According to DFT-PBE, bcc elemental tantalum (+1% biaxial strain in (001), no Poisson relaxation) has a calculated energy band gap of 0.00 eV. Experiment gives unstrained Ta (Im-3m) a band gap of 0 eV (a metal, no gap).

At the PBE+SOC level, tetragonal AlPt (space group I4_1/amd) shows a calculated energy band gap of 0.00 eV. In experiments on AlPt (P213), the band gap is 0 eV (a metal, no gap).

According to DFT-PBEsol, tetragonal ZnSr2N2 (space group I4/mmm) has a calculated energy band gap of 0.81 eV.

At the WC level, hexagonal rhenium diboride (-1% uniaxial strain parallel to [0001]) shows a calculated energy band gap of 0.00 eV.

At the DFT-HSE06 level, cubic dirubidium sulfide (+2.4% biaxial strain in (110), no Poisson relaxation) shows a calculated energy band gap of 2.88 eV.

At the DFT-HSE06 level, MgZnO2 (space group P4/mmm) (+2.4% biaxial strain in the (110) plane) shows a calculated energy band gap of 3.23 eV. When Mg0.5Zn0.5O (alloy) is measured, the band gap is 4.5 eV (film).

According to DFT-PBEsol, γ-CuTi-type AgZr (+1.2% uniaxial strain parallel to [110]) has a calculated energy band gap of 0.00 eV.

At the DFT-HSE06 level, tetragonal ordered Ge0.75Si0.25 (space group P-4m2) shows a calculated energy band gap of 0.97 eV.